With r2SCAN+rVV10, we obtain for matlockite-type barium fluorobromide an elastic constant (C11) of 74.4 GPa, an elastic constant (C12) of 27.9 GPa, an elastic constant (C13) of 35.9 GPa, an elastic constant (C33) of 58.0 GPa, an elastic constant (C44) of 22.0 GPa and an elastic constant (C66) of 27.6 GPa. Measurements on it find a C11 of 71.3 GPa (sound velocities), a C12 of 25 GPa (sound velocities), a C13 of 34.3 GPa (sound velocities), a C33 of 55.4 GPa (sound velocities), a C44 of 20.9 GPa (sound velocities) and a C66 of 24.7 GPa (sound velocities).

With r²SCAN, we obtain for Ge$_{2}$O$_{3}$S$_{2}$Sr (P2$_{1}$/c) an elastic constant (C46) of 0.5 GPa.

With r²SCAN, we obtain for Mg2Cu3Al (P63/mmc) an elastic constant (C11) of 188 GPa, an elastic constant (C12) of 53.9 GPa, an elastic constant (C13) of 53.6 GPa, an elastic constant (C33) of 191 GPa and an elastic constant (C44) of 52.8 GPa.

Calculations on CCdFO$_{3}$Rb (P$\bar{6}$c2) with r²SCAN yield an elastic constant (C11) of 74.3 GPa, an elastic constant (C12) of 33.7 GPa, an elastic constant (C13) of 32.3 GPa, an elastic constant (C33) of 94.8 GPa and an elastic constant (C44) of 14.9 GPa.

With r2SCAN+rVV10, we obtain for Au₂TeSe (Cm) an elastic constant (C44) of 23.2 GPa, an elastic constant (C55) of 19.4 GPa, an elastic constant (C66) of 3.1 GPa, an elastic constant (C15) of -18.1 GPa, an elastic constant (C25) of 9.9 GPa and an elastic constant (C35) of -3.5 GPa.

Calculations on Au$_{3}$Pd$_{4}$Zn$_{2}$ (C2/m) with r²SCAN yield an elastic constant (C46) of -5.8 GPa.

Calculations on Al$_{4}$O$_{11}$Y$_{4}$ (Pm) with r²SCAN yield an elastic constant (C11) of 373 GPa, an elastic constant (C12) of 130 GPa, an elastic constant (C13) of 122 GPa, an elastic constant (C22) of 297 GPa, an elastic constant (C23) of 119 GPa and an elastic constant (C33) of 301 GPa.

Calculations on Ag$_{3}$CuS$_{2}$ (I4$_{1}$/a) with r²SCAN yield an elastic constant (C16) of -0.8 GPa.

With r²SCAN, we obtain for Ag$_{2}$Ba$_{2}$Zn$_{3}$ (C2/m) an elastic constant (C11) of 56.4 GPa, an elastic constant (C12) of 24.1 GPa, an elastic constant (C13) of 19.6 GPa, an elastic constant (C22) of 67.6 GPa, an elastic constant (C23) of 29.3 GPa and an elastic constant (C33) of 63.3 GPa.

With r²SCAN, we obtain for Au$_{4}$Ca$_{3}$La$_{3}$ (Amm2) an elastic constant (C11) of 68.4 GPa, an elastic constant (C12) of 49.6 GPa, an elastic constant (C13) of 40.7 GPa, an elastic constant (C22) of 71.0 GPa, an elastic constant (C23) of 40.1 GPa and an elastic constant (C33) of 67.4 GPa.

With r2SCAN+rVV10, we obtain for AlSe$_{4}$Te (P2/m) an elastic constant (C11) of 119 GPa, an elastic constant (C12) of 31.9 GPa, an elastic constant (C13) of 14.7 GPa, an elastic constant (C22) of 111 GPa, an elastic constant (C23) of 9.6 GPa and an elastic constant (C33) of 30.3 GPa.

Calculations on BaGaRhZn$_{2}$ (P4/mmm) with r²SCAN yield an elastic constant (C11) of 177 GPa, an elastic constant (C12) of 14.6 GPa, an elastic constant (C13) of 13.5 GPa, an elastic constant (C33) of 209 GPa, an elastic constant (C44) of 14.9 GPa and an elastic constant (C66) of 18.6 GPa.

With r2SCAN+rVV10, we obtain for AgScTe2 (P-3m1) an elastic constant (C11) of 93.0 GPa, an elastic constant (C12) of 43.2 GPa, an elastic constant (C13) of 44.1 GPa, an elastic constant (C33) of 90.9 GPa, an elastic constant (C44) of 20.9 GPa and an elastic constant (C14) of 3.0 GPa.

Calculations on InSn (P2$_{1}$/m) with r²SCAN yield an elastic constant (C46) of -0.3 GPa.

Calculations on Fe4Rh2Ir3 (C2/m) with r²SCAN yield an elastic constant (C44) of 163 GPa, an elastic constant (C55) of 94.0 GPa, an elastic constant (C66) of 160 GPa, an elastic constant (C15) of 39.4 GPa, an elastic constant (C25) of -17.1 GPa and an elastic constant (C35) of -37.7 GPa.

Calculations on ordered K$_{1.5}$Na$_{0.5}$BeF$_{4}$ (P$\bar{3}$m1) with r²SCAN yield an elastic constant (C11) of 72.4 GPa, an elastic constant (C12) of 23.1 GPa, an elastic constant (C13) of 19.0 GPa, an elastic constant (C33) of 85.5 GPa, an elastic constant (C44) of 19.1 GPa and an elastic constant (C14) of -6.1 GPa.

Calculations on Ag$_{4}$AlS$_{8}$Y$_{3}$ (C2/m) with r2SCAN+rVV10 yield an elastic constant (C11) of 133 GPa, an elastic constant (C12) of 47.5 GPa, an elastic constant (C13) of 58.7 GPa, an elastic constant (C22) of 123 GPa, an elastic constant (C23) of 44.5 GPa and an elastic constant (C33) of 90.1 GPa.

With r²SCAN, we obtain for Au$_{5}$GaIn$_{2}$ (P1) an elastic constant (C24) of 2.3 GPa, an elastic constant (C25) of 6.4 GPa, an elastic constant (C26) of 11.5 GPa, an elastic constant (C34) of 3.4 GPa, an elastic constant (C35) of -6.5 GPa and an elastic constant (C36) of -2.4 GPa.

With r²SCAN, we obtain for MnRhPtAl (I-4m2) an elastic constant (C11) of 294 GPa, an elastic constant (C12) of 125 GPa, an elastic constant (C13) of 172 GPa, an elastic constant (C33) of 258 GPa, an elastic constant (C44) of 113 GPa and an elastic constant (C66) of 107 GPa.

Calculations on Hf$_{3}$Y$_{2}$Zn$_{2}$ (R3m) with r²SCAN yield an elastic constant (C11) of 150 GPa, an elastic constant (C12) of 57.3 GPa, an elastic constant (C13) of 40.1 GPa, an elastic constant (C33) of 148 GPa, an elastic constant (C44) of 42.2 GPa and an elastic constant (C14) of 14.2 GPa.

With r2SCAN+U, we obtain for Cr2Ti3Nb(PO4)6 (P1) an elastic constant (C24) of -6.1 GPa, an elastic constant (C25) of 6.6 GPa, an elastic constant (C26) of 13.5 GPa, an elastic constant (C34) of -8.0 GPa, an elastic constant (C35) of 14.6 GPa and an elastic constant (C36) of 5.3 GPa.

With r2SCAN+rVV10, we obtain for In2(C2O4)(SeO3)2·4H2O (P-1) an elastic constant (C24) of -3.7 GPa, an elastic constant (C25) of 1.7 GPa, an elastic constant (C26) of 5.6 GPa, an elastic constant (C34) of -17.9 GPa, an elastic constant (C35) of 1.1 GPa and an elastic constant (C36) of 4.1 GPa.

With r²SCAN, we obtain for Ag$_{2}$Pd$_{5}$Sb (I4/mmm) an elastic constant (C11) of 190 GPa, an elastic constant (C12) of 116 GPa, an elastic constant (C13) of 138 GPa, an elastic constant (C33) of 176 GPa, an elastic constant (C44) of 65.1 GPa and an elastic constant (C66) of 39.8 GPa.

Calculations on La2Y3N4 (C2/m) with r²SCAN yield an elastic constant (C44) of 64.4 GPa, an elastic constant (C55) of 56.0 GPa, an elastic constant (C66) of 79.9 GPa, an elastic constant (C15) of 2.9 GPa, an elastic constant (C25) of 5.6 GPa and an elastic constant (C35) of -2.4 GPa.

Calculations on Ca$_{2}$Zn (C2/m) with r²SCAN yield an elastic constant (C11) of 27.3 GPa, an elastic constant (C12) of 22.7 GPa, an elastic constant (C13) of 19.4 GPa, an elastic constant (C22) of 29.4 GPa, an elastic constant (C23) of 19.4 GPa and an elastic constant (C33) of 41.5 GPa.

Calculations on ZrF$_{4}$·3H$_{2}$O (P2$_{1}$/c) with r2SCAN+rVV10 yield an elastic constant (C44) of 22.4 GPa, an elastic constant (C55) of 11.6 GPa, an elastic constant (C66) of 10.0 GPa, an elastic constant (C15) of -2.0 GPa, an elastic constant (C25) of -11.8 GPa and an elastic constant (C35) of -13.8 GPa.

Calculations on CuNiTiZn (F$\bar{4}$3m) with r²SCAN yield an elastic constant (C11) of 196 GPa, an elastic constant (C12) of 145 GPa and an elastic constant (C44) of 94.6 GPa.

Calculations on Cr$_{5}$CsTe$_{8}$ (C2/m) with r2SCAN+rVV10 yield an elastic constant (C44) of 26.2 GPa, an elastic constant (C55) of 22.7 GPa, an elastic constant (C66) of 23.6 GPa, an elastic constant (C15) of 2.2 GPa, an elastic constant (C25) of 5.0 GPa and an elastic constant (C35) of 7.3 GPa.

Calculations on ordered SrIn$_{0.75}$Al$_{0.25}$ (Pmm2) with r²SCAN yield an elastic constant (C11) of 31.0 GPa, an elastic constant (C12) of 21.3 GPa, an elastic constant (C13) of 18.4 GPa, an elastic constant (C22) of 66.8 GPa, an elastic constant (C23) of 18.7 GPa and an elastic constant (C33) of 59.3 GPa.

Calculations on dinickel germanide (Ni$_{2}$Ge) (P6$_{3}$/mmc) with r²SCAN yield an elastic constant (C11) of 301 GPa, an elastic constant (C12) of 219 GPa, an elastic constant (C13) of 111 GPa, an elastic constant (C33) of 312 GPa and an elastic constant (C44) of 40.6 GPa.

Calculations on C8H6Br2Cl2CuN4 (P21/c) with r2SCAN+rVV10 yield an elastic constant (C11) of 18.6 GPa, an elastic constant (C12) of 6.6 GPa, an elastic constant (C13) of 8.2 GPa, an elastic constant (C22) of 49.9 GPa, an elastic constant (C23) of 15.5 GPa and an elastic constant (C33) of 26.3 GPa.

With r2SCAN+U, we obtain for CoInF6 (P-1) an elastic constant (C24) of 22.7 GPa, an elastic constant (C25) of 8.4 GPa, an elastic constant (C26) of -3.2 GPa, an elastic constant (C34) of -1.3 GPa, an elastic constant (C35) of 0.2 GPa and an elastic constant (C36) of -1.7 GPa.